Simulation summary

formula; symmetry; case; measured; functional; remark; result
SnSi2Ge3; Imm2, #44; -2% [010] uniaxial strain; -; HSE06@PBE; -; theoretical E_g 0.8 eV
Ga5As4Sb; Imm2, #44; -; -; DFT (PBEsol); -; longest As bond length in the first coordination shell 2.473 angstrom
MgZn2O3; Cmc21; -; -; SevenNet-0 (machine-learned potential); -; volume per atom 12 Å3/atom
Al2GaN3; P3m1, #156; -; -; DFT (r2SCAN); -; bulk modulus B_0 207 GPa
OsFe2Pt; P4/mmm, #123; -; -; AM05; doubtful: it includes the strain energy of another functional's geometry; formation energy from the elements 0.1 eV atom⁻¹
Pb2ZrTiO6; I4/m, #87; -; -; DFT (PBE); doubtful: it includes the strain energy of another functional's geometry; formation energy from the elements -2.4 eV atom⁻¹
K2Cd3Ga3; R3m; -; -; DFT (PBEsol); -; electronic DOS in a window of about ±0.2 eV centered on the Fermi energy 0.376 states/eV per atom
TiNbRu2; Fm-3m; at 10 GPa; -; DFT (PBE); -; volume per atom 15 Å3/atom
NbWHf2O8; Immm, #71; -; -; MACE-MPA-0 (machine-learned potential); -; frequency of the lowest Γ-point optical mode (negative values denote imaginary frequencies) 68.87 cm-1
Sr2TiBiO6; P4/mmm, #123; constrained to the Sr2TiNbO6 lattice; -; optB88-vdW; -; electronic DOS in a window of about ±0.2 eV centered on the Fermi energy 0.079 states/eV per atom
Al10P8SbAs; Pm, #6; -; -; DFT (r2SCAN); doubtful; conduction-band effective mass 0.33 m_e
Ni2PtPd; P4/mmm; -; -; SCAN; -; magnetic moment per atom 0.7 Bohr magnetons per atom
SiGe; P-3m1, #164; -3% [0001] uniaxial strain; -; DFT (LDA); -; frequency of the lowest Γ-point optical mode (negative values denote imaginary frequencies) 60.44 cm-1
Mn2Cu3NiO6; C2/m, #12; -; -; PBE+U; -; theoretical gap between occupied and unoccupied bands at the sampled k-points (may overestimate the band gap, reported as 0 below 0.1 eV) 0.00 eV
anatase-type ZrO2; -; -2% (110) biaxial strain; unstrained ZrO2 (monoclinic, P21/c): smallest direct gap = 5.3 eV (electron energy loss spectroscopy); DFT (PBEsol); -; theoretical E_g (direct) 3.974 eV
TiTaRuCo; Pmmm, #47; -; -; PET-OMat-S (machine-learned potential); without LO-TO splitting; highest Γ-point phonon frequency 266 cm-1
CrB-type ThRh; -; -; -; DFT (PBEsol); -; "aggregate shear-wave velocity V_S 1.331 km/s; Debye temperature from elastic wave velocities 159.5 K"
WSiC2; P63mc, #186; +3% strain along the [11-20] axis, no transverse cell relaxation; -; CHGNet 0.3.0 (machine-learned potential); -; "E_strained − E_unstrained 9.697 meV/atom; σ (uniaxial, tension positive) 8.241 GPa"
In8Te3Se2S3; P4mm, #99; -; -; DFT (PBE); -; "a-axis length 3.623 angstrom; lattice parameter c 30.93 angstrom; calculated density 6.362 g/cm3; avg. NN distance r_NN 3.083 angstrom"
Ga4Se3S; P3m1; -; -; PET-OMat-S+D3(BJ) (machine-learned potential); -; volume per atom 24 Å3/atom
AlBNAs; P-6m2, #187; -; -; PBE+D3(BJ); -; "G_VRH 46.06 GPa; Hill-averaged Young's modulus 116.1 GPa; C11 400.5 GPa; C12 144.2 GPa; C13 5.25 GPa"
MgCd2ZnO4; P3m1, #156; -; -; revPBE; -; theoretical E_g 0.5 eV
rock-salt SnC; -; -; -; DFT (PBE); -; "C44 91.94 GPa; Poisson's ratio (Hill) 0.225; isotropic aggregate V_P 5.514 km/s; aggregate shear-wave velocity V_S 3.285 km/s; Debye temperature from elastic wave velocities 444.8 K"
LuScO3; C2/m, #12; -; -; WC; -; theoretical E_g (direct) 3.795 eV
β-PtO2; Pnnm; -; -; PET-OMat-S (machine-learned potential); -; volume per atom 11 Å3/atom
Al2Ge4O11; P-1, #2; -0.5% [010] uniaxial strain; -; HSE06@PBE; -; theoretical E_g (direct) 4.203 eV
TiWTa2; C2/c; -; -; DFT (PBE); -; electronic DOS in a window of about ±0.4 eV centered on the Fermi energy 1.252 states/eV per atom
HfSiN2O; P21; -; -; DFT (r2SCAN); -; "aggregate shear-wave velocity V_S 2.887 km/s; Debye temperature from elastic wave velocities 384.2 K"
TaSiC2; P3m1, #156; P3m1 ordered phase, 12% dissimilar pairs; -; DFT (PBE); -; formation energy from the elements -0.1 eV atom⁻¹
SrLaCoO4; Cmcm, #63; -; -; DFT (PBEsol); doubtful: it includes the strain energy of another functional's geometry; formation energy from the elements -2.5 eV atom⁻¹
HfCoSi4; Amm2, #38; -; -; DFT (PBE); -; "calculated density 6.821 g/cm3; avg. NN distance r_NN 2.467 angstrom; a-axis length 3.653 angstrom; lattice constant b 3.580 angstrom; lattice parameter c 13.02 angstrom; avg. NN distance at the Co site (10 neighbors) 2.539 angstrom"
WMo3S4Te4; Pm, #6; +1.5% (001) biaxial strain; -; PBE+D3(BJ); -; volume per atom 21 Å3/atom